With DFT (PBE), we obtain for Ho₂V₆Ni₆P₇ in P6̄, hexagonal an average volume per atom of 13 Å^3/atom.
Calculations on ordered BeSe₀.₇₅S₀.₂₅ in P4̄3m, cubic ((111)-plane biaxial strain: -1%) with PET-OMat-S (machine-learned potential) yield an average volume per atom of 16 Å^3/atom.
Calculations on willemite-II Si₃N₄ with PET-OMAD-S (machine-learned potential) yield an average volume per atom of 10 Å^3/atom. In experiments on Si3N4 (P63/m), the volume is 10.42 Å³/atom (diffraction).
Calculations on NiFe in Imma with SevenNet-0 (machine-learned potential) yield an average volume per atom of 11 Å^3/atom. As measured, NiFe (P4/mmm) has a volume of 11.49 Å³/atom (diffraction).